Simulation summary

compound  space group  theory  result  expt.
rhombohedral Pt₂RhRuLa₆  R3  r2SCAN  mean atomic volume 30 Å³/atom  -
rhombohedral InMg₃La₄  R3̄m  r2SCAN  interband part of Im ε(ω) at a photon energy of 3 eV 10; interband part of Im ε(ω) at a photon energy of 5 eV 4.2  -
monoclinic LaPTe  P2₁/m  r2SCAN+rVV10  N(EF) including spin-orbit coupling 0.26 per eV per atom  -
rhombohedral Al₂GaCuSc₄  R3̄m  r2SCAN  Sc 3d partial density of states at the Fermi level per eV per Sc atom 1.01; Cu 3d partial density of states at the Fermi level per eV per Cu atom 0.33; Ga 4s partial density of states at the Fermi level per eV per Ga atom 0.023; Ga 4p partial density of states at the Fermi level per eV per Ga atom 0.28; Al 3p partial density of states at the Fermi level per eV per Al atom 0.24  -
orthorhombic AlAg₂Pd₃  Cmmm  r2SCAN  CIELAB lightness L* 80; color coordinate a* 2; b* 2; C* 2  -
monoclinic MgAgKCl₆  C2  r2SCAN+rVV10  distance between the nearest silver and chlorine atoms 2.34 angstrom; distance between the nearest magnesium and chlorine atoms 2.37 angstrom; distance between the nearest potassium and chlorine atoms 3.07 angstrom  -
monoclinic Ce₃Si₂S₈Cl  C2/c  r2SCAN  average net Bader charge per Ce atom 1.97 e; average net Bader charge per Si atom 2.73 e; average net Bader charge per S atom -1.33 e; average net Bader charge per Cl atom -0.75 e  -
monoclinic ZrTe₂Br₅  C2/m  r2SCAN+rVV10  DOS effective mass md* of the conduction band 1.2 m₀; CB effective density of states at 300 K 3.1e+19 cm⁻³; energy separation to the next conduction band 1.01 eV; hole effective mass 2.0 m₀; mdh* 3.2 m₀; effective density of states at the valence band edge at 300 K 1.4e+20 cm⁻³  -
trigonal Ti₃ZrAs₂P₂  P3m1  r2SCAN  density of states at the Fermi level 0.36 per eV per atom  -
La2NiAg  P21/m  r2SCAN  La 5d partial density of states at the Fermi level per eV per La atom 1.06; La 4f partial density of states at the Fermi level per eV per La atom 0.095; Ni 3d partial density of states at the Fermi level per eV per Ni atom 0.31; Ag 4d partial density of states at the Fermi level per eV per Ag atom 0.039  -
orthorhombic ScLa₂Ge₂  Immm  r2SCAN  lanthanum 5d occupation number per atom 2.2; occupied La 5d band centre relative to EF -1.72 eV; lanthanum 4f occupation number per atom 0.1; occupied La 4f band centre relative to EF -1.40 eV; scandium 3d occupation number per atom 1.7; occupied Sc 3d band centre relative to EF -1.50 eV  -
K3SbS4  Cmc21  r2SCAN+rVV10  B/G ratio 3.61; speed of longitudinal sound waves 3.13 km/s; shear wave velocity 1.41 km/s; Debye sound velocity vD 1.59 km/s; θ_Debye 155 K; glass limit of κ_lat 0.36 W m-1 K-1  -
orthorhombic Zn₆PdTi  Amm2  r2SCAN  minimum Zn–Zn interatomic distance 2.61 angstrom; distance between the nearest palladium and zinc atoms 2.68 angstrom; distance between the nearest titanium and zinc atoms 2.68 angstrom  -
cubic Al₂V₃N  P4₁32  r2SCAN  mean Bader basin volume V_Bader of V 11.2 Å^3; mean Bader basin volume V_Bader of Al 11.6 Å^3; mean Bader basin volume V_Bader of N 10.0 Å^3  -
La2NiAu2  C2/m  r2SCAN  width of the photon-energy range with hyperbolic dispersion 0.00 eV; avg. Im ε_inter for λ from 800 to 2500 nm 40  -
orthorhombic MnB₄  Pnnm  r2SCAN  logarithmic volume derivative of the magnetic moment 1.80; bulk modulus −V(∂P/∂V) 273 GPa  MnB4 (monoclinic, Peierls-distorted, P21/c): bulk modulus = 254 GPa (synchrotron powder X-ray diffraction in diamond anvil cell)
cubic Be₃ZnSe₄  P4̄3m  r2SCAN  electron band mass 0.42 m₀  -
monoclinic C₁₂H₁₈O₂S  C2  r2SCAN+rVV10  DOS effective mass md* of the conduction band 3.5 m₀; CB effective density of states at 300 K 1.6e+20 cm⁻³; energy separation to the next conduction band 0.31 eV; hole effective mass 33 m₀; mdh* 12 m₀; effective density of states at the valence band edge at 300 K 1.1e+21 cm⁻³  -
double perovskite WMnBa₂O₆  -  r2SCAN+U  electric field gradient Vzz at Ba 0.00 ×10²¹ V/m²; electric field gradient Vzz at Mn -0.007 ×10²¹ V/m²; asymmetry parameter η of the Mn EFG tensor 0.00; modulus of the manganese nuclear quadrupole coupling e²Qq/h 0.056 MHz; highest NQR transition frequency for Mn 0.017 MHz; electric field gradient Vzz at W -0.036 ×10²¹ V/m²  -
Ag3Br2F  Cmc21  HSE06  calculated electronic band gap 1.6 eV  -
Hf2TeS6  C2/m  r2SCAN+rVV10  band-gap shift per unit pressure -131 meV/GPa; calculated volumetric deformation potential of the energy gap 3.47 eV; calculated hydrostatic deformation potential of the lowest direct gap (dE/d ln V) 2.12 eV; bulk modulus −V(∂P/∂V) 26.4 GPa  -
tetragonal GaCaBa  P4/nmm  r2SCAN  ρλ product along the least favorable axis 40.5 ×10⁻¹⁶ Ω m²; degree of spin polarization of the current -76 %  -
monoclinic HfEr₂K₂Se₆  C2/m  r2SCAN+rVV10  ΔEf -1.9 eV atom⁻¹  -
trigonal Nb₃SeI₃Br₃Cl  P3m1  r2SCAN+rVV10 shifted to the HSE06 gap  refractive index at 589 nm (E ⊥ c) 3.14; index of refraction along c at a wavelength of 589 nm 3.27  -
orthorhombic Bi₂In₂Y₅  Cmce  r2SCAN+rVV10  minimum In–In interatomic distance 2.97 angstrom; distance between the nearest yttrium and indium atoms 3.14 angstrom; distance between the nearest yttrium and bismuth atoms 3.20 angstrom  -
tetragonal Fe₄CaB₄  P4₂/n  r2SCAN  electric field gradient Vzz at Ca 5.25 ×10²¹ V/m²; asymmetry parameter η of the Ca EFG tensor 0.00; modulus of the calcium nuclear quadrupole coupling e²Qq/h 5.18 MHz; highest NQR transition frequency for Ca 1.11 MHz; electric field gradient Vzz at Fe -6.64 ×10²¹ V/m²; asymmetry parameter η of the Fe EFG tensor 0.69  -
monoclinic Y₃Ge₂Si₂  C2/m  r2SCAN  shear modulus of elasticity 50.4 GPa; E 127 GPa; ν 0.25; volumetric mass density 5.23 g/cm3; bulk modulus −V(∂P/∂V) 83.1 GPa; AU 0.90  -
monoclinic FeHoGe₂  P2₁/m  r2SCAN  density of states at the Fermi level 0.46 per eV per atom  -
rhombohedral GaZn₂Sr₄  R3̄m  r2SCAN  compression modulus 22 GPa  -
monoclinic C₂₄H₂₈O₁₁S₂  C2  r2SCAN+rVV10  energy separation between the two highest valence bands 0.03 eV  -
hexagonal Sc₂PTe  P6₃/mmc  r2SCAN  CIELAB lightness L* 67; color coordinate a* 4; b* 2; C* 5  -
tetragonal La₈Sr  I4/mmm  r2SCAN  minimum La–La interatomic distance 3.40 angstrom; distance between the nearest strontium and lanthanum atoms 3.88 angstrom  -